Calculated properties

At the PBE+D3(BJ) level, Al8Te2Se3S3 (P3m1) shows a mean atomic volume of 24.6 Å3/atom.

According to MACE-MPA-0 (machine-learned potential), In2GaAl2P5 (Cm) (-3% biaxial strain in the (001) plane) has a total energy per atom referenced to zero strain of 16.77 meV atom⁻¹ and an average in-plane stress (σ<sub>xx</sub> + σ<sub>yy</sub>)/2 (tensile > 0) of -3.901 GPa.

At the PBEsol+U level, Mn2BiCl (P3m1) (at 1.5 GPa) shows a net magnetization of 0.00 μ_B/atom.

According to DFT (PBEsol), ordered Hf<sub>0.25</sub>Ti<sub>0.75</sub>O<sub>2</sub> (No. 21) has a unit-cell edge length a of 5.397 Å, a lattice parameter b of 9.840 Å, a c lattice constant of 5.403 Å, a volumetric mass density of 5.209 g/cm³, a mean distance to the closest neighbouring atom of 1.937 Å and a minimum first-shell coordination distance d<sub>min</sub> of Ti of 1.911 Å.

According to WC, Fe<sub>2</sub>ReSi (No. 225) has a net magnetization of 0.65 μ_B/atom.

At the DFT (PBE) level, SnTiPbBaO<sub>6</sub> (No. 131) (uniaxial [001] strain of -2.4%, laterally clamped) shows a total energy per atom referenced to zero strain of 7.326 meV atom⁻¹ and a longitudinal stress in uniaxial tension (+) or compression (−) of -7.133 GPa.

At the DFT (PBE) level, ordered AlAs<sub>0.5</sub>Sb<sub>0.5</sub> (No. 160) shows a min. optical phonon freq. at Γ (imag. as negative) of 61.03 cm⁻¹.

At the RPBE level, ZnBe<sub>5</sub> (No. 191) shows an E<sub>f</sub> of 0.13 eV atom⁻¹.

At the SevenNet-0 (machine-learned potential) level, monoclinic ZrO2 (P21/c) (+2% uniaxial strain along [001]) shows a mean atomic volume of 12.4 Å3/atom. In experiments on unstrained ZrO2 (P21/c), the volume is 11.74 Å³/atom (diffraction).

At the PBE+U level, Fe<sub>4</sub>ZnCuO<sub>8</sub> (No. 160) shows a mean atomic volume of 11.0 Å3/atom.

At the PET-OMAD-S (machine-learned potential) level, Bi<sub>3</sub>Sr<sub>4</sub> (No. 220) (shear strain of +3.6% between the [110] and [001] directions) shows a total energy per atom referenced to zero strain of 1.624 meV atom⁻¹ and a shearing stress (τ) of 0.409 GPa.

According to DFT (PBEsol), SrCaMg4Sb4 (P2/m) (remark: without LO-TO splitting) has a highest phonon wavenumber at q = 0 (without LO–TO splitting) of 264 cm⁻¹.

According to rigid-ion Morse (force field), ordered Mg<sub>0.5</sub>Zn<sub>0.5</sub>O (No. 166) has a B<sub>0</sub> of 179 GPa.

According to DFT (PBE), NiMo (P-6m2) (on the lattice of NiFe) has a density of states N(E) averaged over approximately E<sub>F</sub> ± 0.2 eV of 0.716 states/eV per atom, an average v<sub>F</sub> of 6.051 10⁵ m/s and a largest local spin magnetic moment μ<sub>spin</sub> of 0.000 μ_B.

At the DFT (PBE) level, AlInO<sub>3</sub> (No. 161) (-2% (0001) biaxial strain) shows a total energy per atom referenced to zero strain of 12.43 meV atom⁻¹ and an average in-plane stress (σ<sub>xx</sub> + σ<sub>yy</sub>)/2 (tensile > 0) of -9.393 GPa.

At the optB88-vdW level, WSeTe (Pm) shows a mean atomic volume of 24.7 Å3/atom.

At the GFN1-xTB (tight binding) level, a sheet of WMoS4 (+2% uniaxial strain in its plane, at right angles to a shortest lattice vector) shows a hole conductivity effective mass (directional harmonic mean) of 1.085 mₑ, a total energy per atom referenced to zero strain of 3.397 meV atom⁻¹ and a uniaxial stress (tension positive) of 1.759 N/m.

At the PBE+D3(BJ) level, H<sub>2</sub>Sb<sub>2</sub>HfO<sub>6</sub> (No. 164) (pressure: 6 GPa) shows a theoretical electronic band gap of 2.66 eV.

At the DFT (PBEsol) level, Nb<sub>4</sub>CN<sub>3</sub> (No. 47) shows a mean atomic volume of 10.6 Å3/atom.

According to DFT (PBE), HfTiPb<sub>2</sub>O<sub>6</sub> (No. 123) has a mean atomic volume of 13.5 Å3/atom.

According to DFT (PBE), Bi<sub>4</sub>PO<sub>4</sub>Cl (No. 12) (-1% (001) biaxial strain) has a longest Bi bond length in the first coordination shell of 2.445 Å and a lattice strain Δd/d<sub>0</sub> of the (001) planes of 0.652 %.

At the DFT-LDA level, InGa3Al2N6 (R3) (-3% biaxial strain in the (0001) plane) shows a hole conductivity effective mass (directional harmonic mean) of 0.534 mₑ.

According to DFT (PBEsol), Bi2FeAlO6 (R-3, No. 148) (remark: doubtful) has a hole conductivity effective mass (directional harmonic mean) of 5.199 mₑ.

At the DFT (PBEsol) level, LuIn2Ga (P4/mmm) (+0.8% uniaxial strain along [100]) shows a c lattice constant of 4.479 Å, a volumetric mass density of 9.166 g/cm³, a mean distance to the closest neighbouring atom of 3.097 Å, a minimum first-shell coordination distance d<sub>min</sub> of In of 3.097 Å, a longest In bond length in the first coordination shell of 3.141 Å and an avg. transverse strain ε<sub>T</sub> of -0.244 %.

At the DFT (PBE) level, CsCl-type CdGd (constrained to the CaCd lattice) shows a largest local spin magnetic moment μ<sub>spin</sub> of 7.146 μ_B.

According to DFT-LDA, ZnCdSSe (No. 187) (remark: doubtful: it includes the strain energy of another functional's geometry) has an E<sub>f</sub> of -0.41 eV atom⁻¹.

According to DFT-LDA, GaVS4 (Cmmm) (remark: doubtful: it includes the strain energy of another functional's geometry) has an E<sub>f</sub> of -0.68 eV atom⁻¹.

According to DFT (PBE), Al2B2N3As (P3m1) (on the lattice of Al2B2N3P) has a density of states N(E) averaged over approximately E<sub>F</sub> ± 0.2 eV of 0.050 states/eV per atom.

According to DFT (PBEsol), Pb3ZrTi2O9 (Pmm2) (+0.75% uniaxial strain along [100]) has a longest Pb bond length in the first coordination shell of 2.902 Å and an avg. transverse strain ε<sub>T</sub> of -0.335 %.

At the SevenNet-l3i5 (machine-learned potential) level, BaMgHfTiO6 (Pmmm) shows a min. optical phonon freq. at Γ (imag. as negative) of -258.5 cm⁻¹.

At the rigid-ion Morse (force field) level, Ti<sub>3</sub>SrBa<sub>2</sub>O<sub>9</sub> (No. 25) (remark: doubtful) shows a min. optical phonon freq. at Γ (imag. as negative) of 101.7 cm⁻¹.

According to r²SCAN+rVV10, GaBN2 (Aem2) has a unit-cell edge length a of 5.811 Å, a lattice parameter b of 6.117 Å, a c lattice constant of 4.792 Å, a volumetric mass density of 4.232 g/cm³ and a mean distance to the closest neighbouring atom of 1.552 Å.